Calculations on ordered Cd0.25Mg0.75S (Cm) with r2SCAN yield an E_f of -1.44 eV atom⁻¹.
Calculations on zinc-blende AlP (F-43m) with PBE+D3 yield a cell volume per atom of 20.7 A^3/atom.
With HSEsol, we obtain for a 2D slab of ordered In0.5Ga0.5Se a theoretical band gap Eg of 2.36 eV.
With PBEsol, we obtain for half-Heusler NiTiSi a cell volume per atom of 14.0 A^3/atom. Experimentally, NiTiSi (Pnma) has a volume of 13.19 Å³/atom (diffraction).
With LDA, we obtain for a 2D slab of HfSe2 (2L, parallel, top-layer Se over bottom-layer Hf) a valence band maximum below the vacuum level of 5.67 eV.
With Stillinger-Weber (force field), we obtain for Cd4TeSSe2 (P3m1) (1/1 SL) a cell volume per atom of 28.4 A^3/atom.
With PBE+D3(BJ), we obtain for a 2D slab of GaInSeTe a lattice parameter a of 4.037 Å, an average nearest-neighbor distance of 2.639 Å and a height difference Δz between the highest and lowest atoms of 5.250 Å.
With PW91, we obtain for PtNiCo2Ge2Si2 (Pmm2) (1/1 SL) a largest atomic spin magnetic moment of 0.477 μB.
With rev-vdW-DF2, we obtain for a 2D slab of TaS2 an E_f of -1.19 eV atom⁻¹.
With r²SCAN+D3(BJ), we obtain for rock-salt SrS a harmonic average of the effective mass of holes over crystal directions of 0.566 mₑ.
With PET-OMat-S (machine-learned potential), we obtain for Al2GaTiAs4 (P-4m2) an E_f of -0.35 eV atom⁻¹.
Calculations on ideal β-cristobalite GeO2 (Fd-3m) with r2SCAN (remark: doubtful) yield a harmonic average of the effective mass of holes over crystal directions of 1.953 mₑ.
Calculations on NbTaZr2C2N2 (Pc) (2/2 SL) with PET-OMat-S (machine-learned potential) yield a cell volume per atom of 11.8 A^3/atom.
With PBE, we obtain for bcc V a theoretical band gap Eg of 0.00 eV. Measurements on V (Im-3m) find a band gap of 0 eV (a metal, no gap).
With PBE0@PBE, we obtain for a sheet of BiSbSe2Te a theoretical smallest valence-to-conduction band gap at the same k-point of 2.347 eV.
Calculations on V4C2AsP (P-6m2) (1/1 SL) with WC yield a near-Fermi-level density of states (DOS, window half-width ≈ 0.4 eV) of 0.527 states/eV per atom.
Calculations on Al2In4PNSb4 (P-4m2) (1/1 SL) with r²SCAN+D3(BJ) yield a near-Fermi-level density of states (DOS, window half-width ≈ 0.4 eV) of 0.096 states/eV per atom.
Calculations on FeSeS (P2_12_12) (2/2 SL) with PBEsol yield a me* of 1.39 mₑ.
With PBE, we obtain for Co2IrPdSi4 (Pm) (1/1 SL) a near-Fermi-level density of states (DOS, window half-width ≈ 0.4 eV) of 0.371 states/eV per atom.
With MACE-MPA-0 (machine-learned potential), we obtain for GaAlPt2Hf4 (Pmmm) (1/1 SL) a bulk elastic modulus of 140 GPa.
Calculations on Sn2WZrSe8 (C2/m) with PET-OMat-S (machine-learned potential) yield a shear modulus (VRH average) of 17.22 GPa, a Hill Young's modulus EH of 43.03 GPa, a highest zone-center phonon frequency of the computed cell of 221.9 cm⁻¹, a VRH Poisson's ratio of 0.249, a polycrystalline longitudinal elastic wave velocity vl of 2.991 km s⁻¹ and a speed of sound (shear waves, polycrystal) of 1.729 km s⁻¹.
With PBEsol, we obtain for FeMnNi2 (P-6m2) (1/1 SL) a theoretical band gap Eg of 0.00 eV.
With PBEsol, we obtain for Mo2VTaTi2 (Pmma) (2/2 SL) an E_f of 0.09 eV atom⁻¹.
With PBE, we obtain for ordered AlSb0.5As0.5 (P-4m2) (4/4 SL) an E_f of -0.30 eV atom⁻¹.
With PBE+D3, we obtain for Pb2K2PSb (P3m1) a theoretical band gap Eg of 0.33 eV.
With HSE06, we obtain for a sheet of WSeTe (two layers, parallel, Te over a hollow) a theoretical smallest valence-to-conduction band gap at the same k-point of 1.434 eV.
With PBE, we obtain for PtPdSi2 (Pmn2_1) (2/2 SL) (remark: doubtful: it includes the strain energy of another functional's geometry) an E_f of -0.56 eV atom⁻¹.
Calculations on Sr2Ca2As2O (I4/mmm) (1 + 1 superlattice) with MACE-MPA-0+D3(BJ) (machine-learned potential) yield a cell volume per atom of 25.5 A^3/atom.
With SevenNet-0 (machine-learned potential), we obtain for HfSnCO (R3m) an elastic stiffness constant C44 of 9.07 GPa, a highest zone-center phonon frequency of the computed cell of 542.3 cm⁻¹ and a VRH Poisson's ratio of 0.320.
Calculations on Ga3In3P2As2Sb2 (Pmn2_1) (2/2 SL) with r2SCAN yield an average bond length from Ga to its 4 closest atoms of 2.513 Å.
Calculations on a 2D slab of CoCl2 with HSE06 yield a largest atomic spin magnetic moment of 2.632 μB.
Calculations on a sheet of In2Te3 (two layers, parallel, Te over In) with PBE+D3(BJ) yield a near-Fermi-level density of states (DOS, window half-width ≈ 0.2 eV) of 0.526 states/eV per atom and an interlayer binding energy of the bilayer of 0.357 J/m^2.